Calculations on tetragonal BiOI(001)/PbFCl-type NdSF(001) with r2SCAN+rVV10 with HSE06 band edges (remark: 4f levels left out) yield a valence band step from NdSF to BiOI of -0.789 eV and a conduction band step from NdSF to BiOI of -0.832 eV.
Calculations on NiSi₂ on top of SiGe(110) with r2SCAN meta-GGA yield an interface energy E_int of 0.977 J/m^2.
Calculations on cubic TiN(100) deposited on cubic RbCaF₃(100) with r2SCAN+rVV10 yield a shortest interfacial contact distance of 2.33 angstrom and a dipole potential step across the interface of 2.18 eV.
With r2SCAN+rVV10 with HSE06 band edges, we obtain for Fm-3m HfC(100) on P42/mnm ZnF2(100) (remark: this method failed a lab check: a barrier's change between two metals on one substrate) a Schottky barrier Φn of 0.934 eV and a Schottky barrier Φp of 5.22 eV.
Calculations on C15 PrMg₂(111) deposited on orthorhombic AlGaN₂(010) [wurtzite (10-10)] with r2SCAN+rVV10 with HSE06 band edges (remark: this method failed a lab check: a barrier's change between two metals on one substrate; 4f levels left out) yield a Schottky barrier Φn of 1.51 eV and a Schottky barrier Φp of 2.88 eV.
Calculations on fcc lanthanum with r2SCAN meta-GGA yield an average volume per atom of 36.9 Å³/atom. Experimentally, it has a volume of 37.30 Å³/atom (diffraction).
With r2SCAN+rVV10 with HSE06 band edges, we obtain for antifluorite Na₂O(111)/orthorhombic Ca₃SiO(110) a valence band step from Ca₃SiO to Na₂O of -2.87 eV and a conduction band step from Ca₃SiO to Na₂O of 0.172 eV.
With r2SCAN+rVV10 with HSE06 band edges, we obtain for cubic GaP(110)/orthorhombic Sb₂S₃(100) a valence band step from Sb₂S₃ to GaP of 0.720 eV and a conduction band step from Sb₂S₃ to GaP of 1.15 eV.
With r2SCAN+rVV10 with HSE06 band edges, we obtain for the Pt(111)–1L-SnSe₂ interface (remark: this method failed a lab check: a barrier's change between two contacts, against spectra) a Schottky barrier Φn of 0.0960 eV and a Schottky barrier Φp of 1.34 eV.
Calculations on a Ca₃Au electrode on a-ZrO₂ with r2SCAN with HSE06 band edges (remark: a learned potential made the glass; doubtful) yield a Schottky barrier Φp of 4.32 eV.
With r2SCAN meta-GGA, we obtain for W₂TaB₆ [R3̄m, No. 166] a bulk modulus K of 329 GPa.
With HSE06 with spin–orbit coupling, we obtain for the Mg₀.₂₅Zn₀.₇₅Se/Al₀.₃₇₅In₀.₆₂₅P heterojunction, pseudomorphic on In₀.₉₃₇₅Ga₀.₀₆₂₅P(110) (remark: this method failed a lab check: barrier for electrons) a conduction band step from Mg0.25Zn0.75Se to Al0.375In0.625P of 0.146 eV.
Calculations on the GaP/AlP heterojunction, pseudomorphic on GaP(001) with HSE06 with spin–orbit coupling yield a conduction band step from GaP to AlP of -0.613 eV, a valence band step from AlP to GaP of 0.599 eV, a calculated band gap of GaP of 2.22 eV and a calculated band gap of AlP of 2.20 eV. In the lab, the interface of AlP with GaP (zincblende) shows a valence band offset of 0.55 eV (GaP's edge is the higher).
With r2SCAN+rVV10 with HSE06 band edges, we obtain for a bilayer with ZrS₂ on top of WSSe a conduction band step from WSSe to ZrS₂ of -1.63 eV.
Calculations on cubic AgBr(100) deposited on tetragonal Ba₂ZrO₄(001), lattice match 2 with r2SCAN+rVV10 yield a work of interfacial separation of 0.698 J/m^2, a shortest interfacial contact distance of 2.17 angstrom and a dipole potential step across the interface of 2.18 eV.
Calculations on cubic TiN(100) deposited on cubic SrTiO₃(100), lattice match 2 with r2SCAN+rVV10 (remark: this method failed a lab check: work of separation) yield a work of interfacial separation of 1.51 J/m^2.
With r2SCAN+rVV10, we obtain for a Ca(111) coating on SrF₂(111) (fluorite type) (remark: this method failed a lab check: a work of adhesion's change between two substrates) a work of separation (WoS) of 0.640 J/m^2, an adhesion work (no more than twice the surface energy of the metal) of 0.642 J/m^2 and an equilibrium wetting angle θeq of 81.9 deg.
Calculations on cubic CaF₂(110) deposited on rosiaite-type PbSb₂O₆(112̄0) with r2SCAN+rVV10 yield a work of interfacial separation of 0.773 J/m^2, a shortest interfacial contact distance of 2.04 angstrom and a dipole potential step across the interface of -1.58 eV.
Calculations on I4/mmm In(001) on P42/mnm SnO2(110) with r2SCAN+rVV10 yield a shortest interfacial contact distance of 2.33 angstrom and a dipole potential step across the interface of -1.86 eV.
With r2SCAN+rVV10, we obtain for rock-salt InTe(110) deposited on tetragonal ZrO₂(100) (remark: this method failed a lab check: work of separation) a work of interfacial separation of 0.753 J/m^2.
With r2SCAN+rVV10, we obtain for fcc Au(100) deposited on 4H SiC(101̄0) (remark: this method failed a lab check: work of separation) a work of interfacial separation of 2.72 J/m^2.
Calculations on Cu₂CaO₄ [I4₁/a, No. 88] with DFT (PBEsol) yield a shear modulus of elasticity of 56 GPa and an elastic modulus of 146 GPa.
Calculations on a Be₂OsRe₃Zr₃(116) slab [P4₃22, No. 95] with r2SCAN meta-GGA yield a surface formation energy of 2.70 J/m^2.
Calculations on Ti6IrGa [Pm-3] with DFT (PBEsol) yield a magnetic moment per atom of 0.00 μB/atom.